Computed values

At the r2SCAN+D3(BJ) level, MoWS<sub>4</sub> (space group No. 187) shows a cell length a of 3.168 Å, a unit-cell edge length c of 12.38 Å, a theoretical density of 6.298 g/cm3 and a mean NN distance of 2.402 Å.
According to vdW-DF3-opt2, NbTiSb (space group No. 107) has a calculated VBM–CBM gap of 0.0 eV.
According to r2SCAN meta-GGA, P<sub>2</sub>O<sub>2</sub>Te (space group No. 139) has a density of electronic states g(E) within roughly 0.2 eV on either side of the Fermi level of 0.244 states/eV per atom.
According to r2SCAN meta-GGA, Ru2Cu2Co (space group Immm) has an E<sub>form</sub> of 0.3 eV/atom.
According to SevenNet-0 (machine-learned potential), VTi<sub>5</sub>CN<sub>5</sub> (space group No. 156) has a lowest Γ-point phonon frequency excluding acoustic modes (imaginary reported as negative) of 86.93 1/cm.
At the r2SCAN meta-GGA level, PtCu<sub>3</sub> (space group No. 139) shows a mean atomic volume of 13 Å^3/atom.
According to WC, FeCoNi2 (space group P4/mmm) has a density of electronic states g(E) within roughly 0.4 eV on either side of the Fermi level of 0.850 states/eV per atom, a spin polarization near the Fermi level of -41.80 % and a maximum spin magnetic moment on a single atom of 2.705 Bohr magnetons.
At the rMS-RPBEl level, Sn<sub>2</sub>NiAgPd (space group No. 156) shows a mean atomic volume of 18 Å^3/atom.
According to LDA+SOC, PbCuRh<sub>2</sub> (space group No. 225) has a lowest Γ-point phonon frequency excluding acoustic modes (imaginary reported as negative) of 154.1 1/cm.
According to N12, Ti<sub>2</sub>SiGe (space group No. 10) has a mean atomic volume of 15 Å^3/atom.
According to MACE-MPA-0 (machine-learned potential), rock-salt ZrN (space group Fm-3m) (+4.5% shear strain between [001] and [110]) has a strain energy per atom of 8.004 meV per atom and a shear component of the stress tensor of 4.705 GPa.
At the DFT (PBEsol) level, Pd<sub>5</sub>Pt (space group No. 65) shows a mean atomic volume of 15 Å^3/atom.
At the SCAN+rVV10 level, RbVI3 (space group P63/mmc) (remark: not the ground state) shows a mean atomic volume of 38 Å^3/atom. In the lab, RbVI3 (P63cm) shows a volume of 37.76 Å³/atom (diffraction).
According to PET-MAD-S 1.6 (machine-learned potential), barium hexafluorosilicate (BaSiF<sub>6</sub>) (space group No. 166) (+3% uniaxial strain along [0001]) has a strain energy per atom of 3.936 meV per atom and a longitudinal stress in uniaxial tension (+) or compression (−) of 3.071 GPa.
At the DFT (PBEsol) level, AlGa<sub>2</sub>AsSb<sub>2</sub> (space group No. 119) (-1% uniaxial strain along [110]) shows a mean atomic volume of 21 Å^3/atom.
According to TM, Al<sub>3</sub>GaP<sub>2</sub>As<sub>2</sub> (space group No. 38) (at 4 GPa) has a mean atomic volume of 20 Å^3/atom.